[r2SCAN+rVV10] C14H8O4 [P2_1/c]: electron m* at 2° relative to the a axis = 1.1 m_0, effective mass of electrons along the crystallographic b axis = 2.0 m_0, electron effective mass at 2° from the normal to the ab plane = 15 m_0
[r2SCAN+U] MnWP2O8 [P2_1/m]: effective mass of electrons along the crystallographic b axis = 1.2 m_0, a-axis electron effective mass = 22 m_0
[r2SCAN+U] Zn3Ni2Mn4O12 [C2/c]: effective mass of electrons along the crystallographic b axis = 0.49 m_0, electron m* at 17° relative to the a axis = 0.60 m_0, electron effective mass at 17° from the normal to the ab plane = 0.73 m_0
[r²SCAN] CaBi2O6Te [R3]: electron effective mass in the ab plane = 0.71 m_0, conduction-band effective mass along c = 9.3 m_0
[r²SCAN] Pd2Y2O5 [P4_2/m]: electron effective mass in the ab plane = 2.0 m_0, conduction-band effective mass along c = 1.3 m_0
[r2SCAN+rVV10] Bi2CeCs3Se6 [C2/m]: electron m* at 5° relative to the a axis = 0.51 m_0, effective mass of electrons along the crystallographic b axis = 0.62 m_0, electron effective mass at 5° from the normal to the ab plane = 5.7 m_0
[r²SCAN] GaNi2Zr2Sb [I-42d]: electron effective mass in the ab plane = 0.66 m_0, conduction-band effective mass along c = 0.76 m_0
[r2SCAN+U] UCrBaO6 [C2]: effective mass of electrons along the crystallographic b axis = 2.4 m_0, electron effective mass at 4° from the normal to the bc plane = 8.2 m_0
[r²SCAN] OsIn3Na3O8 [R-3m]: electron effective mass in the ab plane = 5.9 m_0, conduction-band effective mass along c = 13 m_0
[r2SCAN+rVV10] KSbS3 [P2_1]: electron m* at 21° relative to the a axis = 0.46 m_0, effective mass of electrons along the crystallographic b axis = 1.1 m_0, electron mass 9° off the [101] direction = 1.1 m_0
[r²SCAN] norsethite barium magnesium carbonate [R-3m]: electron effective mass in the ab plane = 1.1 m_0, conduction-band effective mass along c = 0.68 m_0
[r²SCAN] ZnK2Ge2O6 [C222_1]: conduction-band effective mass along c = 0.41 m_0, effective mass of electrons along the crystallographic b axis = 0.43 m_0, a-axis electron effective mass = 0.45 m_0
[r2SCAN+rVV10] TlLaTiO4 [P4/nmm]: electron effective mass in the ab plane = 0.61 m_0
[r2SCAN+rVV10] In5AgS8 [C2]: electron effective mass at 6° from the normal to the ab plane = 0.20 m_0, electron m* at 6° relative to the a axis = 0.21 m_0, effective mass of electrons along the crystallographic b axis = 0.23 m_0 [observed: In5AgS8 (alloy, Fd-3m): electron mass 0.2 m_e (fit to temperature-dependent Hall data)]
[r²SCAN] NpAcBa2O6 [P2_1/c]: effective mass of electrons along the crystallographic b axis = 35 m_0
[r2SCAN+rVV10] Be(NH3)4Cl2 [Pna21]: conduction-band effective mass along c = 0.45 m_0, effective mass of electrons along the crystallographic b axis = 0.47 m_0, a-axis electron effective mass = 0.47 m_0
[r2SCAN+U] NiFeGaO4 [Imma]: a-axis electron effective mass = 4.8 m_0, conduction-band effective mass along c = 7.1 m_0, effective mass of electrons along the crystallographic b axis = 11 m_0
[r2SCAN+rVV10] ordered Ga0.2Al0.8Sb [Imm2]: a-axis electron effective mass = 0.18 m_0, conduction-band effective mass along c = 0.25 m_0, effective mass of electrons along the crystallographic b axis = 0.43 m_0
[r²SCAN] CaGe3S4 [Cmcm]: conduction-band effective mass along c = 0.099 m_0, effective mass of electrons along the crystallographic b axis = 0.84 m_0, a-axis electron effective mass = 1.7 m_0
[r2SCAN+rVV10] Cs2Se2S [Cmc2_1]: a-axis electron effective mass = 0.30 m_0, conduction-band effective mass along c = 0.74 m_0, effective mass of electrons along the crystallographic b axis = 3.2 m_0
[r²SCAN] CuTiF6 [P-1]: electron mass 2° off the c-axis = 7.8 m_0, electron m* at 3° relative to the a axis = 25 m_0
[r2SCAN+rVV10] GaCs6Sb3 [P2_1/m]: electron effective mass at 3° from the normal to the bc plane = 0.33 m_0, electron mass 3° off the c-axis = 0.34 m_0, effective mass of electrons along the crystallographic b axis = 1.6 m_0
[r2SCAN+rVV10] ScAgTe2 [R-3m]: electron effective mass in the ab plane = 0.88 m_0, conduction-band effective mass along c = 0.68 m_0
[r²SCAN] ordered Mg0.25Zn0.75S [I-42m]: electron effective mass in the ab plane = 0.23 m_0, conduction-band effective mass along c = 0.23 m_0